DFT results

WC run on TiSiC2 (P3m1, trigonal) finished: cell volume per atom = 11.7 A^3/atom
GGA-PBE run on vacancy-ordered double perovskite Rb2TeBr6 (Fm-3m, cubic) finished: cell volume per atom = 37.9 A^3/atom
LDA run on GaBP2 (P-4m2, tetragonal) finished: cell volume per atom = 15.4 A^3/atom
LDA run on NbW3 (P4/mmm) finished: cell volume per atom = 15.8 A^3/atom
SevenNet-0 (machine-learned potential) run on AuCuSn2 (P-3m1, trigonal) finished: cell volume per atom = 21.3 A^3/atom
PET-OMAD-S+D3(BJ) (machine-learned potential) run on omeiite (OsAs2) (Pnnm, orthorhombic) finished: cell volume per atom = 16.4 A^3/atom; vs measured: volume = 16.66 Å³/atom (298 K, diffraction)
GGA-PBEsol run on Si2N2O (Cmc21, orthorhombic) finished: cell volume per atom = 12.0 A^3/atom; vs measured: volume = 11.82 Å³/atom (diffraction)
r²SCAN run on AuCu3-type ScPd3 finished: cell volume per atom = 15.8 A^3/atom; vs measured: volume = 15.63 Å³/atom (diffraction)
GGA-PBE run on ordered Ta0.5Nb0.5W (P4/mmm, tetragonal) finished: cell volume per atom = 17.0 A^3/atom
LDA run on TaNbCN (P3m1, trigonal) finished: cell volume per atom = 13.1 A^3/atom
r2SCAN+D4 run on cubic Na2S, -2% biaxial strain in the (001) plane finished: cell volume per atom = 22.0 A^3/atom; vs measured: unstrained Na2S (Fm-3m): volume = 23.39 Å³/atom (diffraction)
PBE+D4 run on AlBN2 (P3m1, trigonal), -1.5% uniaxial strain along [1-100] finished: cell volume per atom = 8.2 A^3/atom
GGA-PBEsol run on 2H-AgGaO2 (P63/mmc, hexagonal) finished: cell volume per atom = 11.9 A^3/atom; vs measured: AgGaO2 (Pna21): volume = 13.59 Å³/atom (293 K, diffraction)
Stillinger-Weber (force field) run on zinc-blende ZnS (F-43m, cubic), +2.4% biaxial strain in the (001) plane finished: cell volume per atom = 20.1 A^3/atom; vs measured: unstrained ZnS (F-43m): volume = 19.78 Å³/atom (diffraction)
GGA-PBEsol run on Ti2Cd (I4/mmm) finished: cell volume per atom = 17.6 A^3/atom; vs measured: volume = 18.36 Å³/atom (diffraction)
PET-OMat-S (machine-learned potential) run on Ti2CIn MAX phase finished: cell volume per atom = 15.2 A^3/atom